First-principles data

MnSeTe (P3m1); rVV10; magnetic moment per atom 1.0 Bohr magnetons per atom
WC-type ZrSe (P-6m2); HSE; DOS within ~0.4 eV of EF 0.097 states/eV per atom
H2HgNCl (Pmma); HSE06+D3; first-shell Hg bond distance (max.) 2.086 angstrom
Sr2MgWO6 (P-1); PBE0-1/3; calculated energy gap 6.0 eV [lab value: Sr2MgWO6 (phase not stated): optical gap = 3.6 eV (absorption onset, approximate)]
InSbF6 (C2/m); DFT-LDA (remark: doubtful: it includes the strain energy of another functional's geometry); formation enthalpy -2.5 eV per atom
LaCuO2 (Pmma); r²SCAN (remark: without LO-TO splitting); highest optical phonon frequency at Γ 631 cm^-1 [lab value: LaCuO2 (3-layer polytype, R-3m): highest zone-centre phonon = 652 cm⁻¹ (powder, Raman)]
LiS8 (C2/m); r²SCAN+D3(BJ) (remark: without LO-TO splitting); highest optical phonon frequency at Γ 715 cm^-1
SnGeSeTe (P21/m); rVV10; mh* (harmonic average over directions) 0.386 mₑ; Hill-averaged shear modulus GH 13.75 GPa; Hill-averaged Young's modulus 35.01 GPa; Hill-averaged Poisson ratio 0.273
Ga2Al2AsSb3 (P3m1), ε_biax = -1% in the (11-20) plane; PET-MAD-S 1.6 (machine-learned potential); energy relative to the unstrained structure 1.921 meV per atom; avg. in-plane stress (+ = tension) -1.130 GPa
wurtzite GaSb; HSE; calculated energy gap 0.8 eV [lab value: GaSb (P63mc): band gap = 0.84 eV (nanostructure, monochromated valence EELS onset)]
HfV2Ga4 (I4/mmm); PBEsol+DMFT; maximum long-time d-shell magnetic moment in the paramagnetic phase 0.224 μ_B; largest unscreened (instantaneous) d-shell local moment 1.897 μ_B; ratio of the quasiparticle effective mass to the band mass 1.240
KGdPo2 (P63/mmc); r²SCAN; formation enthalpy -1.4 eV per atom
Si-III, ε_biax = -1.6% in the (001) plane; r²SCAN; energy relative to the unstrained structure 6.759 meV per atom; avg. in-plane stress (+ = tension) -3.773 GPa
TaRhCo4 (F-43m); GGA-PBEsol; DOS within ~0.2 eV of EF 1.616 states/eV per atom; spin polarization ratio near the Fermi energy -62.57 %; Hill-averaged shear modulus GH 101.9 GPa; Hill-averaged Young's modulus 268.9 GPa; C11 379.8 GPa; C12 182.0 GPa
Li2BiIO6 (Fm-3m); GGA-PBEsol (remark: doubtful: two programs disagree under PBEsol); mh* (harmonic average over directions) 0.571 mₑ
BaMg2H6 (P4/mmm); HSE06+BSE; refractive index n at 589 nm with electron-hole interaction 2.121
YSc2In2N5 (Cm); GGA-PBEsol; mh* (harmonic average over directions) 0.522 mₑ; Hill-averaged shear modulus GH 113.4 GPa; Hill-averaged Young's modulus 282.7 GPa; Hill-averaged Poisson ratio 0.246; aggregate compressional wave velocity VP 7.241 km/s
AlSiAs (Cm); r²SCAN; εs 11
VRh3 (Pm-3m), +2.4% uniaxial strain along [001], other dimensions held; DFT-LDA (remark: without LO-TO splitting); highest optical phonon frequency at Γ 231 cm^-1
CsGaTe2 (C2); GGA-PBEsol; lowest q = 0 optical phonon frequency ν_opt (minus sign if imaginary) 20.69 cm^-1; average ε∞ 4.864; orientationally averaged refractive index in the long-wavelength limit 2.205
HfThCl8 (I-4m2); r²SCAN+SOC; electron effective mass 1.98 mₑ
GaAlIn2SbAs3 (Pmm2); HSE (remark: without LO-TO splitting); highest optical phonon frequency at Γ 337 cm^-1
YbRu2Si2 (I4/mmm); r²SCAN-L; mean atomic volume 17 Å³ per atom
BF2 (P21/c), under 2 GPa pressure; HSE06+D3 (remark: doubtful: it relaxed to a cell whose proportions differ from the given one's by over 8%); calculated energy gap 6.8 eV
cubic GeTe (Fm-3m); SG4; formation enthalpy -0.1 eV per atom [lab value: GeTe (R3m): formation enthalpy = -7.8 kcal/mol, or -0.169 eV/atom (298 K)]
BaZn2GaSn (Fmm2); PET-OMat-S (machine-learned potential); mean atomic volume 25 Å³ per atom
orthorhombic SiS2 (Ibam); HSE06+D3; calculated energy gap 4.1 eV
La2TeSeO6F2 (P1); HSE (remark: doubtful: it includes the strain energy of another functional's geometry); E_mix (ref. LaSeO3F and LaTeO3F, both P-1) 2.431 meV per atom
stannite Cu2ZnSiTe4 (I-42m); evGW0@r²SCAN; calculated energy gap 0.9 eV [lab value: band gap = 1.47 eV (tetragonal)]
CdHg3S2Te2 (Amm2); GGA-PBEsol; lowest q = 0 optical phonon frequency ν_opt (minus sign if imaginary) 17.16 cm^-1
Hf2SnSSe5 (P3m1), +1.6% uniaxial strain along [11-20]; r²SCAN+D3(BJ); a 3.760 angstrom; c lattice constant 18.48 angstrom; theoretical density 6.563 g/cm³; mean nearest-neighbor separation 2.647 angstrom; smallest first-neighbour distance of tin 2.685 angstrom; first-shell Sn bond distance (max.) 2.705 angstrom
CoNi2Ga (P4/mmm); LAK; magnetic moment per atom 0.6 Bohr magnetons per atom